DFT results

Compound	Symmetry	System	Method	Remark	Result	experimental value
SrHF	F-43m, no. 216	under biaxial strain of -1.5% in the (001) plane	DFT (PBEsol)	without LO-TO splitting	highest optical phonon frequency at Γ 857 cm⁻¹	-
TiRh2CuAl8	Cmmm	+3% uniaxial strain along [001], other dimensions held	DFT (PBE)	-	mean nearest-neighbour distance 2.614 Å; minimum first-shell distance around Rh 2.605 Å; maximum distance from Rh to its first-shell neighbors 2.731 Å	-
SnSSe	-	sheet, on the lattice of PtSSe	DFT (r2SCAN)	without LO-TO splitting	highest optical phonon frequency at Γ 355 cm⁻¹	-
LiCaAlF6	P-31m, no. 162	-	vdW-DF	-	mean atomic volume 13 Å3/atom	LiCaAlF6 (P-31c): volume = 11.63 Å³/atom (diffraction)
chalcopyrite ZnGeP2	-	under biaxial strain of -3% in the (001) plane	DFT (r2SCAN)	-	mean atomic volume 19 Å3/atom	unstrained ZnGeP2 (I-42d): volume = 20.05 Å³/atom (diffraction)
LuPt4P2	P42/mnm, no. 136	cell parameters taken from LuNi4P2	DFT (PBEsol)	-	density of electronic states g(E) within roughly 0.4 eV on either side of the Fermi level 0.434 states/eV per atom	-
Hf5NbC6	C2/m	-	DFT (PBE)	-	mean atomic volume 12 Å3/atom	-
Sn4Ge7Si	P3m1, no. 156	-	PET-OMAD-S (machine-learned potential)	-	c44 22.87 GPa; Poisson's ratio (Voigt–Reuss–Hill average) 0.281; empirically predicted hardness H_V 4.137 GPa; longitudinal acoustic velocity (polycrystalline average) 4.117 km s⁻¹; S-wave velocity of the polycrystalline material 2.271 km s⁻¹; elastic-constant Debye temperature T_D 253.2 K	-
MnTe2	Pa-3, no. 205	-	DFT (PBEsol)	-	ΔE_f -0.1 eV/atom	formation enthalpy = -125 kJ/mol (at 298 K, from electromotive forces at 300–450 K)
ZnIn2GeO6	P-6m2	-	DFT-LDA	-	mean atomic volume 12 Å3/atom	-
ordered Cd0.75Hg0.25Te	P-43m, no. 215	(001) biaxial strain, ε_∥ = +2%, ε_⊥ = 0	Stillinger-Weber (force field)	-	strain energy per atom 7.751 meV per atom; average in-plane stress (tensile positive) 1.766 GPa	-
Fe2HfSi2	Pbcm, no. 57	under biaxial strain of -4.5% in the (100) plane	MACE-MPA-0 (machine-learned potential)	-	strain energy per atom 73.32 meV per atom; average in-plane stress (tensile positive) -22.58 GPa	-
B1 SiC	-	-	DFT-LDA	doubtful: it includes the strain energy of another functional's geometry	ΔE (vs. P3m1 phase) 696.0 meV per atom	-
InSbSe2Te	R3m, no. 160	under biaxial strain of -2% in the (0001) plane	PBE+D3(BJ)	-	strain energy per atom 5.880 meV per atom; average in-plane stress (tensile positive) -1.756 GPa	-
K3SI	R3, no. 146	-	DFT (PBE)	-	elastic-constant Debye temperature T_D 147.0 K	-
CoPtAl2	Fm-3m, no. 225	-	DFT (PBE)	-	density of electronic states g(E) within roughly 0.2 eV on either side of the Fermi level 0.298 states/eV per atom; Fermi-surface average of v_F 6.499 10⁵ m/s; spin polarisation of the electronic states near the Fermi level 11.50 %; Voigt–Reuss–Hill shear modulus 77.29 GPa; VRH-averaged elastic modulus E 202.1 GPa; c11 241.5 GPa	-
PbZrO3	Amm2, no. 38	under biaxial strain of -1% in the (010) plane	DFT (PBEsol)	-	maximum distance from O to its first-shell neighbors 2.199 Å; out-of-plane strain normal to (010) 0.803 %	-
herzenbergite (SnS)	-	-	rVV10	-	lowest zone-center optical phonon frequency (negative if imaginary) 36.19 cm⁻¹	-
In4SbN3	P-43m	-	SevenNet-l3i5 (machine-learned potential)	-	empirically predicted hardness H_V 3.567 GPa; longitudinal acoustic velocity (polycrystalline average) 4.332 km s⁻¹; S-wave velocity of the polycrystalline material 1.914 km s⁻¹; elastic-constant Debye temperature T_D 236.7 K	-
Ru2SnSeS2	Pc, no. 7	under biaxial strain of -1% in the (010) plane	DFT (PBE)	-	length of lattice vector a 6.161 Å; cell length b 6.126 Å; cell length c 6.143 Å; mass density 7.178 g/cm³; mean nearest-neighbour distance 2.376 Å; minimum first-shell distance around Ru 2.271 Å	-
SrRuO3	Imma	-	DFT (PBE)	doubtful: it includes the strain energy of another functional's geometry	ΔE_f -1.9 eV/atom	-
rock-salt NaCl	Fm-3m	-	DFT (r2SCAN)	-	ΔE_f -2.1 eV/atom	formation enthalpy = -411.2 kJ/mol (298 K, Kubaschewski thermochemical tables)
SnWO5	Pmn21, no. 31	-3.6% strain applied along the [001] axis	DFT (PBEsol)	-	length of lattice vector a 3.858 Å; cell length b 3.874 Å; cell length c 12.97 Å; mass density 6.554 g/cm³; mean nearest-neighbour distance 1.879 Å; minimum first-shell distance around O 1.775 Å	-
gamma-Si3N4	Fd-3m, no. 227	-	BLYP	-	calculated E_g^dir 3.628 eV	band gap = 4.8 eV (cubic spinel, powder, soft X-ray absorption and emission spectroscopy)